First-principles data

When Na4HgO3 [C2/c] is calculated with HSE06 hybrid DFT, the net magnetization is 0.00 μB per atom.
We ran r2SCAN+rVV10 on TiRh3Zn2 [Cmmm] and found that its density is 9.98 g cm⁻³, its signed distance to the hull of all other phases (positive above) is -5 meV atom⁻¹, its cohesion energy is 5.03 eV per atom and its N(EF) is 0.26 per eV per atom.
We ran HSE06 hybrid DFT on magnesium molybdenum oxide (MgMo2O4) [Fd-3m, cubic] and found that its maximum local magnetic moment is 1.58 μB and its saturation magnetisation μ_0M_s is 0.00 T.
When ZnPdP2O7 [Imma] is calculated with r2SCAN meta-GGA, the shear elastic modulus is 47 GPa and the modulus of elasticity is 123 GPa.
When Ga2SiTe [P-4m2] is calculated with r2SCAN meta-GGA, the density is 4.76 g cm⁻³, the signed distance to the hull of all other phases (positive above) is 37 meV atom⁻¹ and the cohesion energy is 3.34 eV per atom.
When Cu2InBSe4 [I-42m] is calculated with r2SCAN meta-GGA, the density is 5.79 g cm⁻³, the signed distance to the hull of all other phases (positive above) is 47 meV atom⁻¹ and the cohesion energy is 3.66 eV per atom.
We ran RPA, on RPBE's structures on the (101) surface plane of calcium rhodium hydride (CaRhH2) [P4/mmm, tetragonal] and found that its ΔE_ads of CO at the RPA level is -1.16 eV.
Measurements on NaPO3 (P21/c) find a volume of 13.00 Å³/atom (diffraction). When NaPO3 [P-1] is calculated with r2SCAN0, the atomic volume is 12.5 Å^3/atom.
We ran r2SCAN meta-GGA on Sc3Ru3SiP2 [P-62m, hexagonal] and found that its atomic volume is 15.1 Å^3/atom.
When silver bismuth telluride (Ag3BiTe4) [C2/m, monoclinic] is calculated with r2SCANh, the calculated bandgap is 0.00 eV.
When ZnAlAsSe [Pmm2, orthorhombic] is calculated with HSE06 hybrid DFT, the calculated minimum vertical gap between the valence and conduction bands is 1.85 eV, the density is 4.43 g cm⁻³ and the signed distance to the hull of all other phases (positive above) is 48 meV atom⁻¹.
We ran HSE06 with spin-orbit coupling on barium aluminum phosphide (Ba3Al2P4) [C2/c, monoclinic] and found that its calculated bandgap is 1.76 eV.
We ran DFT (PBEsol) on scandium telluride (ScTe) [P6_3/mmc, hexagonal] and found that its net magnetization is 0.00 μB per atom.
When Co2TcTe4 [C2/m] is calculated with r2SCAN+rVV10, the net magnetization is 0.00 μB per atom.
When samarium manganese silicide (SmMn2Si2) [I4/mmm, tetragonal] is calculated with r2SCAN meta-GGA (remark: 4f moments left out), the net magnetization is 0.00 μB per atom.
When La3HgO2 [P-3m1] is calculated with r2SCAN meta-GGA, the bulk modulus is 83 GPa.
When silver magnesium aluminum sulfide (AgMg2AlS4) [I-42m, tetragonal] is calculated with DD-RSH-CAM with spin-orbit coupling, the calculated bandgap is 4.43 eV.
When a S interstitial in calciotantite (CaTa4O11) is calculated with the study of a defect (r2SCAN, against HSE06's band edges), the defect formation energy at mid-gap under the most favorable growth conditions is 2.11 eV and the interstitial formation energy at mid-gap (elemental reference) is 2.11 eV.
When Dy5InAl2 [I4/mcm] is calculated with r2SCAN meta-GGA, the formation enthalpy is -0.43 eV per atom.
When SrMg9Ag2 [I41/amd] is calculated with HSE06 hybrid DFT, the calculated bandgap is 0.00 eV.
We ran r2SCAN meta-GGA on the (110) surface plane of scandium zirconium oxide (Sc2ZrO) [Cmmm, orthorhombic] and found that its work function φ is 3.52 eV.
In the lab, AgAlO2 (β, cristobalite type) shows a band gap of 2.83 eV. When silver aluminum oxide (AgAlO2) [P6_3/mmc, hexagonal] is calculated with G0W0 with spin-orbit coupling, the calculated bandgap is 2.93 eV.
We ran r2SCAN meta-GGA on Pd2Tl intermetallic [Pnma, orthorhombic] and found that its atomic volume is 17.4 Å^3/atom.
We ran r2SCAN, against HSE06's band edges on an O self-interstitial in aluminum tin oxide (Al2SnO5) [Cmcm, orthorhombic] and found that its donor depth below Ec is 3.52 eV, its acceptor CTL w.r.t. VBM is 2.57 eV and its deepest defect level measured from the nearest band edge is 2.53 eV.